{"formula": "orthorhombic Cs2AgNbTe4", "sg": "Fddd", "xc": "r2SCAN+rVV10", "shear modulus [GPa]": 5, "Young's modulus [GPa]": 14}
{"formula": "tetragonal La4Zn2O (112)", "sg": "I4/mmm", "xc": "r²SCAN", "work function [eV]": 3.17}
{"formula": "orthorhombic Si2Se", "sg": "Cmcm", "xc": "DD-r2SCANH with spin-orbit coupling", "excess of the least direct gap over the band gap by DD-r2SCANH [eV]": 0.00}
{"formula": "Ni2GaO4", "sg": "Fd-3m", "xc": "r²SCAN", "formation energy [eV/atom]": -1.48}
{"formula": "Ti2Ni", "sg": "Fd-3m", "xc": "r²SCAN", "theoretical band gap [eV]": 0.00}
{"formula": "tetragonal Fe3Ni12Zn", "sg": "P4/mmm", "xc": "r²SCAN", "density [g/cm³]": 8.95, "energy above competing phases [meV/atom]": 0, "cohesive energy [eV/atom]": 4.59, "states at Fermi level [per eV per atom]": 0.48}
{"formula": "Ca2PbSnTe4", "sg": "P4/mmm", "xc": "r²SCAN", "magnetic moment [μB/atom]": 0.00}
{"formula": "Hf4CoAg", "sg": "P4/mmm", "xc": "r²SCAN", "volume [Å³/atom]": 19.1}
{"formula": "C14 TiZn2", "xc": "PBEsol", "shear modulus [GPa]": 73.5, "Young's modulus [GPa]": 184}
{"formula": "tetragonal Sr2NiNbO6 (110)", "sg": "I4/m", "xc": "r²SCAN", "surface energy [J/m2]": 1.35}
{"formula": "monoclinic Mg2CdSe3", "sg": "Cc", "xc": "the Wannier-Mott model (on r2SCAN's masses and permittivity)", "remark": "by the Wannier-Mott model", "binding energy of the lowest singlet exciton on G0W0's levels [eV]": 0.081}
{"formula": "CoTi5Se10", "sg": "P-1", "xc": "r²SCAN", "bulk modulus [GPa]": 50}
{"formula": "MgAgSb", "sg": "F-43m", "xc": "r²SCAN", "formation energy [eV/atom]": -0.25}
{"formula": "ZrTi2S", "sg": "Cmcm", "xc": "PBEsol", "volume [Å³/atom]": 15.8}
{"formula": "delafossite cuprous ferrite", "xc": "HSE06", "magnetic moment [μB/atom]": 1.25, "measured": "saturation moment per atom 1.25 μB (delafossite, rhombohedral, powder, in a saturating field, 8 K, pulsed-field magnetization)"}
{"formula": "monoclinic LaIn3S6", "sg": "P21/m", "xc": "HSE06", "theoretical least direct gap [eV]": 1.97, "theoretical band gap with spin-orbit coupling [eV]": 1.92}
{"formula": "Ca3Sn2O7", "sg": "Cmc21", "xc": "fully quasi-harmonic phonons in HSE06 (with r2SCAN's k-mesh correction)", "mean linear thermal expansion at 300 K in the full quasi-harmonic approximation by HSE06 [10⁻⁶/K]": 8.5}
{"formula": "monoclinic Pt2Bi3Sb (001)", "sg": "P21", "xc": "r2SCAN+rVV10", "surface energy [J/m2]": 0.87}
{"formula": "YGa3N4", "sg": "Cm", "case": "(010) surface", "xc": "r²SCAN", "surface energy [J/m2]": 1.06}
{"formula": "monoclinic Cu2MgSiSeS3", "sg": "Cm", "xc": "HSEsol", "theoretical band gap [eV]": 2.71}
{"formula": "beta-boron oxide", "xc": "AFQMC on cohesion (against r2SCAN)", "correction by AFQMC to the cohesive energy [eV per atom]": -0.06}
{"formula": "zircon-type scandium arsenate", "sg": "I41/amd", "xc": "the RPA on formation and cohesion (on r2SCAN's orbitals)", "cohesive energy by the RPA [eV per atom]": 5.32}
{"formula": "half-Heusler YNiSb", "xc": "r²SCAN", "shear modulus [GPa]": 61, "Young's modulus [GPa]": 152}
{"formula": "orthorhombic CeRuB2", "sg": "Pnma", "xc": "r²SCAN", "magnetic moment [μB/atom]": 0.00}